PBE run on zinc-blende mercury selenide (remark: doubtful) finished: polycrystalline longitudinal sound velocity = 2.766 km s⁻¹, isotropic aggregate V_S = 1.243 km s⁻¹, Debye temperature (elastic) = 132.8 K; vs measured: Debye temperature = 151 K (from elastic constants, 10 MHz pulse-echo elastic constants)
PBE run on C40 tantalum digermanide, (0001)-oriented surface, 9.1-Å-thick slab finished: surface energy per unit area = 1.7 J/m^2
PET-MAD-S 1.6 (machine-learned potential) run on L12 AgPd3 finished: Hill shear modulus = 43.28 GPa, Young's modulus (Voigt–Reuss–Hill average) = 118.3 GPa, alloy formation energy referenced to the Fm-3m phases of silver and palladium = -10.37 meV/atom, Poisson's ratio from the Hill-averaged bulk and shear moduli = 0.366, polycrystalline longitudinal sound velocity = 4.239 km s⁻¹, isotropic aggregate V_S = 1.946 km s⁻¹
PBEsol run on Ge2Pd6Si (#143), substitutional Al impurity at the Ge site (AlGe) (9-fold site), substitution level 1/6 finished: DOS near E_F (about ±0.4 eV) = 0.265 states/eV per atom